DFT results

Q: What does DFT (PBEsol) give for alpha-GeTe (R3m)?
A: The volume is 26 Å³ per atom.
Experiment gives GeTe (Fm-3m) a volume of 26.81 Å³/atom (diffraction).

Q: What does HSE06 hybrid DFT give for BaSnWO6 (P312) (lattice parameters set to SrSnWO6 values)?
A: The calculated smallest direct gap is 3.998 eV.

Q: What does r2SCAN meta-GGA give for RbGaPH (P63mc) (lattice parameters set to RbAlPH values)?
A: The calculated smallest direct gap is 2.138 eV.

Q: What does SevenNet-0+D3(BJ) (machine-learned potential) give for SrTiF5 (C2/c)?
A: The shear modulus (Hill average) is 19.42 GPa, the Young's modulus (Hill average) is 52.42 GPa, the highest zone-centre vibration of the computed cell is 553.5 cm⁻¹, the Poisson's ratio (Hill average) is 0.350, the longitudinal speed of sound in a polycrystal is 5.046 km/s and the transverse speed of sound in a polycrystal is 2.425 km/s.

Task: estimate the DFT-LDA result for KMg4Bi3 (R-3m).
Answer: lowest optical phonon at the zone centre (negative if imaginary) 37.92 cm⁻¹

Q: What does r2SCAN meta-GGA give for Li2O (Fm-3m) (-1% uniaxial strain along [001])?
A: The energy relative to the unstrained cell is 0.686 meV/atom and the uniaxial stress, positive in tension is -1.953 GPa.

Task: estimate the DFT (PBEsol) result for rock-salt ZnSe ((001) biaxial strain, ε = +3%) (remark: without LO-TO splitting).
Answer: highest zone-center phonon frequency 134 cm⁻¹
In the lab, unstrained ZnSe (zincblende, F-43m) shows a highest zone-centre phonon of 207 cm⁻¹ (Raman scattering).

Q: What does PET-OMat-S (machine-learned potential) give for TiNiCo5 (P4/mmm)?
A: The lowest optical phonon at the zone centre (negative if imaginary) is 108.0 cm⁻¹.